Calculated properties

Task: estimate the SOGGA result for AlGaMgSeS2Te (space group P1, No. 1) (under biaxial strain of +0.8% in the (001) plane).
Answer: calculated minimum vertical band gap 1.988 eV

When unstrained InCuS2 (I-42d) is measured, the band gap is 1.53 eV (bulk).
Task: estimate the HISS result for CuAu-ordered InCuS2 (space group P-4m2, No. 115) (under biaxial strain of +1% in the (001) plane).
Answer: calculated minimum vertical band gap 1.733 eV, strain energy 1.150 meV/atom and average of the two in-plane principal stresses (tension taken as positive) 0.863 GPa

Task: estimate the HSE result for CaB2HfO6 (space group R-3c, No. 167) (under biaxial strain of -2.4% in the (0001) plane).
Answer: calculated minimum vertical band gap 6.942 eV

Q: What does TM give for Mg2Hg2S3Se (space group Pmm2, No. 25)?
A: The calculated minimum vertical band gap is 1.041 eV.

Task: estimate the DD-r2SCANH result for Cd3S2Se (space group R3m, No. 160).
Answer: calculated minimum vertical band gap 1.951 eV

Q: What does LDA give for Ca2SrO3 (space group P-3m1, No. 164)?
A: The calculated minimum vertical band gap is 3.566 eV.

As measured, CdTe (wurtzite, P63mc) has a band gap of 1.53 eV (nanostructure, micro-photoluminescence).
Task: estimate the LDA result for hexagonal CdTe (+1.5% biaxial strain in (11-20), no Poisson relaxation).
Answer: calculated minimum vertical band gap 0.307 eV

Task: estimate the PBE0 result for SnGe2SiTe8 (space group P-4, No. 81).
Answer: calculated minimum vertical band gap 1.856 eV

Measurements on unstrained ZnS (2H, P63mc) find a band gap of 3.91 eV (2 K, gap at Gamma).
Task: estimate the HSE result for wurtzite ZnS (space group P63mc) (-4.5% uniaxial strain along [1-100]).
Answer: calculated minimum vertical band gap 3.316 eV

Q: What does DD-RSH-CAM give for B3N2P (space group I-4m2, No. 119) (pressurized to 10 GPa)?
A: The calculated minimum vertical band gap is 2.665 eV.

Q: What does evGW@r2SCAN give for Li3AgCl4 (space group R3m) (+2% biaxial strain in the (0001) plane)?
A: The calculated minimum vertical band gap is 5.982 eV.

Q: What does PBE0-1/3 give for Al2PAs (space group P-4m2)?
A: The calculated minimum vertical band gap is 3.315 eV.